First-principles data

* Nb4VSi (P4/mcc): MACE-MPA-0 (machine-learned potential) volume per atom 16.9 Å³/atom
* In2AlGaP3As (Pmm2), at 3 GPa: GW (G0W0 from PBE) calculated VBM–CBM gap 1.75 eV
* NaInF4 (R-3m): PET-MAD-S 1.6 (machine-learned potential) volume per atom 12.7 Å³/atom
* IrNi3Si8 (P4/mmm): r²SCAN D(E) averaged from about 0.4 eV below to about 0.4 eV above E_F 0.169 states/eV per atom
* thallium bromide (Pm-3m), on the lattice of TlCl: PBE m_h* (harmonic average over directions) 0.311 m_0 [lab value: unstrained TlBr (cubic, Pm-3m): hole mass = 0.7 m_e (polaron)]
* ZrSnS4 (P2/m), +2% uniaxial strain along [001], other dimensions held: PBE+D3(BJ) (remark: without LO-TO splitting) highest phonon wavenumber at q = 0 (without LO–TO splitting) 322 cm⁻¹
* MgCdSiGeO6 (R3): MACE-MPA-0 (machine-learned potential) volume per atom 10.4 Å³/atom
* Mo5RuAl2 (P-4m2), +1.6% biaxial strain in the (110) plane: PBEsol length of lattice vector a 4.901 angstrom, unit-cell parameter c 4.995 angstrom, calculated density 8.790 g cm⁻³, avg. NN distance r_NN 2.523 angstrom, minimum first-shell distance around Al 2.717 angstrom, distance from aluminum to the furthest atom in its first coordination sphere 2.797 angstrom
* Al3P2As (Imm2): r²SCAN (remark: doubtful) effective mass of electrons 0.32 m_0
* CaFCl (F-43m): LDA volume per atom 18.3 Å³/atom [lab value: CaFCl (P4/nmm): volume = 17.23 Å³/atom (diffraction)]
* KCdI2Br (P4/mmm): AM05 enthalpy of formation -1.00 eV atom⁻¹
* ordered W0.75Mo0.25Te2 (Pm), +3% biaxial strain in the (001) plane, other dimensions held: PBE+D3(BJ) D(E) averaged from about 0.4 eV below to about 0.4 eV above E_F 0.348 states/eV per atom, direction-averaged in-plane stress σ_ip (positive for tension) 5.142 GPa
* Cs2FI (R-3m), at 1.5 GPa: PBEsol volume per atom 35.0 Å³/atom
* ScSbSeTe2, freestanding sheet, +2% biaxial strain in its plane: PBEsol effective mass of electrons 0.24 m_0
* tetrairon nitride (Pm-3m), spins ferromagnetic: LAK (remark: doubtful) volume per atom 11.6 Å³/atom [lab value: Fe4N (P-43m): volume = 10.89 Å³/atom (diffraction)]
* kyanite (Al2SiO5), +3% uniaxial strain along [001]: PBE distance from oxygen to the furthest atom in its first coordination sphere 2.020 angstrom, average strain perpendicular to the loading direction -0.691 %
* CdGa2Sb2 (Cmmm), on the lattice of CdGa2Bi2: r²SCAN+D3(BJ) avg. NN distance r_NN 2.838 angstrom, mean distance between the antimony site and the 8 closest atoms 3.270 angstrom
* wurtzite GaP (P63mc): PBEsol length of lattice vector a 3.834 angstrom, unit-cell parameter c 6.320 angstrom, calculated density 4.157 g cm⁻³, avg. NN distance r_NN 2.353 angstrom [lab value: GaP (F-43m): density = 4.13 g/cm³ (theoretical density); GaP (P63mc): a = 3.842, c = 6.335 Å (nanostructure, synchrotron X-ray diffraction)]
* antimony telluride, freestanding sheet: PBE calculated minimum vertical band gap 0.878 eV
* chalcopyrite MgSiN2 (I-42d): HSE06@PBE calculated minimum vertical band gap 4.996 eV [lab value: MgSiN2 (Pna21): smallest direct gap = 6.35 eV (film, optical transmittance)]
* Cd4SSeTe2 (Pm), at 2 GPa: PET-MAD-S 1.6 (machine-learned potential) volume per atom 29.8 Å³/atom
* Cd3Ga2SnO8 (Cm), +2.4% biaxial strain in the (001) plane, other dimensions held: PBE+D3(BJ) (remark: doubtful) m_h* (harmonic average over directions) 1.726 m_0
* PbSi7C8 (P3m1): SevenNet-0 (machine-learned potential) bulk modulus B 177 GPa
* Zn3S2Se (P3m1), +1.2% biaxial strain in the (11-20) plane: PBE+D3(BJ) m_h* (harmonic average over directions) 0.328 m_0, elastic strain energy 2.481 meV atom⁻¹, direction-averaged in-plane stress σ_ip (positive for tension) 1.593 GPa
* Al4NPAs2 (Cm): PBE bulk modulus B 85 GPa
* FeTaP2I2 (P-6m2), -1.6% biaxial strain in the (0001) plane: PBE+D3(BJ) (remark: doubtful) elastic strain energy 5.721 meV atom⁻¹
* PtCoSi (Pm): MACE-MPA-0 (machine-learned potential) bulk modulus B 202 GPa
* GeSi2O6 (C2): PBE volume per atom 13.6 Å³/atom
* Ba2FeVO6 (Pmm2), -0.8% uniaxial strain along [100]: PBEsol net magnetization 0.38 μB per atom
* CdTaVO6 (P-1), P-1 order with 67% unlike pairs: PET-MAD-S 1.6+D3(BJ) (machine-learned potential) arithmetic mean of the Voigt and Reuss shear moduli 51.04 GPa, Young's modulus E in the Hill approximation 133.2 GPa, maximum phonon frequency at Γ (simulation cell) 875.8 cm⁻¹, energy relative to the Cm ordering -7.948 meV atom⁻¹, Poisson's ratio from the Hill-averaged bulk and shear moduli 0.304, polycrystalline longitudinal elastic wave velocity v_l 5.263 km s⁻¹
* InMnO3 (P6_3/mmc), spins alternating (0001) planes: r²SCAN net magnetization 0.00 μB per atom
* Pt2InAs (Pmn2_1): rev-vdW-DF2 volume per atom 18.5 Å³/atom